DFT results

rhombohedral GaV4S8 by GGA-PBE -> max. atomic moment 1.09 μB, magnetization 0.00 T, energy advantage of parallel spin alignment over the best alternative arrangement 0.0 meV per magnetic atom; vs observed: ordered moment 0.22 μB (rhombohedral lacunar spinel, for V, 1.5 K, powder neutron diffraction), saturation moment per atom 0.06154 μB (single crystal, SQUID magnetization at 1 T along cubic <111>)